Calculated properties

With M05, we obtain for Al-site Ru in rhombohedral AlLaO₃ (25% Ru) (remark: doubtful) a calculated maximum gap around the Fermi energy of 2.577 eV. In experiments on undoped AlLaO3 (R-3c), the band gap is 5.6 eV (single crystal, optical measurement).
With LDA, we obtain for the (10-10) surface of Y3CoAl3Sn2 [P-62m] (12.4 Å film) a calculated bandgap energy of 0.00 eV.
With LDA, we obtain for trigonal PtAs [P3̄m1, #164] a density of states within about 0.4 eV of the Fermi energy of 0.404 states/eV per atom.
With PBEsol, we obtain for the (100) surface of Mg3ZnGa4 [Immm] (4.5 Å film) a vacuum work function of 3.55 eV.